First-principles data

At the optB88-vdW level, a 2D slab of WS₂ (two layers, parallel, S over S) shows an electron affinity of 4.1 eV.
At the DFT-PBE level, Hf₂CN (space group P6̄m2) shows a density of electronic states g(E) within roughly 0.4 eV on either side of the Fermi level of 0.237 states/eV per atom.
According to DFT-PBE, Ga₂V₄PN (space group P6̄m2) (2 + 2 superlattice) has a density of electronic states g(E) within roughly 0.4 eV on either side of the Fermi level of 0.820 states/eV per atom.
At the DFT-PBE level, HgZnSeS (space group R3m) (1 + 1 superlattice) (remark: doubtful) shows a GH of 18.52 GPa, a Young's modulus E in the Hill approximation of 49.55 GPa, a stiffness matrix element C11 of 74.33 GPa, a stiffness matrix element C12 of 35.21 GPa, a stiffness matrix element C13 of 35.65 GPa and a stiffness matrix element C33 of 100.7 GPa.
According to GLLB-SC, cubic SrZrO3 (space group Pm-3m) (remark: doubtful) has a harmonic mean of the directional hole effective masses of 1.575 mₑ.
According to DFT-PBEsol, NiCuPt₂Co₂ (space group Pmm2) (1 + 1 superlattice) has a mass density of 14.22 g/cm3, a mean NN distance of 2.545 angstrom, a lattice constant a of 2.641 angstrom, a lattice constant b of 3.590 angstrom, a c lattice constant of 7.765 angstrom and a mean interatomic distance between nickel and its 12 nearest neighbouring atoms of 2.579 angstrom.
According to WC, a 2D slab of PtSe₂ (two layers, turned 180°, Se over a deeper Se) (remark: doubtful) has an electron affinity of 4.5 eV.
At the DFT-PBE level, cubic LaAlO3 (space group Pm-3m) shows an E_form of -3.3 eV/atom. Experiment gives LaAlO3 (perovskite, R-3c) a formation enthalpy of -1801.6 kJ/mol (298 K).
According to DFT (LDA), Li₄TeSeO₆ (space group P1) (2 + 2 superlattice) has an E_form of -1.8 eV/atom.
According to hybrid DFT (HSE06), a 2D slab of GaSe (two layers, parallel, Se over Se) has an electron affinity of 3.4 eV.
According to DFT (r2SCAN), rutile HfO₂ has a mass density of 9.398 g/cm3, a mean NN distance of 2.078 angstrom, a lattice constant a of 4.816 angstrom, a c lattice constant of 3.206 angstrom and a mean interatomic distance between hafnium and its 6 nearest neighbouring atoms of 2.080 angstrom. Measurements on HfO2 (tetragonal, P42/nmc) find a density of 10 g/cm³.
According to DFT (r2SCAN), MgGeAsP (space group P4̄) (2 + 2 superlattice) has a volume of 23 Å^3/atom.
At the MACE-MPA-0 (machine-learned potential) level, Nb₂CN (space group P6̄m2) (3 + 3 superlattice) shows a volume of 11 Å^3/atom.
At the PET-MAD-S 1.6 (machine-learned potential) level, MoWB4 (space group P-6m2) (2 + 2 superlattice) shows a GH of 194.2 GPa, a Young's modulus E in the Hill approximation of 467.3 GPa, a maximum phonon frequency at Γ (simulation cell) of 919.6 cm^-1, a Poisson's ratio (Voigt–Reuss–Hill average) of 0.203, a speed of sound (longitudinal, polycrystalline) of 7.301 km/s and a transverse sound velocity vt of the polycrystalline aggregate of 4.456 km/s.
According to GLLB-SC, ordered SnS₀.₅Se₁.₅ (space group P3m1) has a harmonic mean of the directional hole effective masses of 0.762 mₑ.
According to PBE+D3(BJ), MoNbS₄ (space group Cm) has a volume of 18 Å^3/atom.
According to MACE-MPA-0 (machine-learned potential), AgCuNiIn (space group P4/mmm) (1 + 1 superlattice) has a GH of 28.57 GPa, a Young's modulus E in the Hill approximation of 78.64 GPa, a stiffness matrix element C11 of 161.8 GPa, a stiffness matrix element C12 of 56.36 GPa, a stiffness matrix element C13 of 103.1 GPa and a stiffness matrix element C33 of 108.1 GPa.
According to HSE06@PBE, W₂Mo₂SeTe₇ (space group Pm) (1 + 1 superlattice) has a calculated VBM–CBM gap of 1.1 eV.
At the AM05 level, ordered In₀.₅Ga₀.₅Sb (space group C222) (remark: doubtful: it includes the strain energy of another functional's geometry) shows an E_form of 0.0 eV/atom.
At the DFT-PBEsol level, Mg3AsP (space group P-3m1) (2 + 2 superlattice) shows a static εr of 22.
At the DFT-PBE level, rutile WO₂ (space group P4₂/mnm) shows a volume of 11 Å^3/atom. When WO2 (P21/c) is measured, the volume is 11.09 Å³/atom (diffraction).
According to DFT (r2SCAN), Al₂ZnNa₆ (space group C2/m) has a density of electronic states g(E) within roughly 0.4 eV on either side of the Fermi level of 0.422 states/eV per atom.
According to AM05, Hf₂GeSiO₈ (space group I4̄) (remark: doubtful: it includes the strain energy of another functional's geometry) has an E_form of -2.8 eV/atom.
According to PBE+D3(BJ), a 2D slab of SnS₂ (two layers, turned 180°, S over Sn) has a lattice constant a of 3.666 angstrom, a mean NN distance of 2.584 angstrom, a vertical distance between the top and bottom atoms of 8.817 angstrom and a center-to-center interlayer distance of 5.853 angstrom.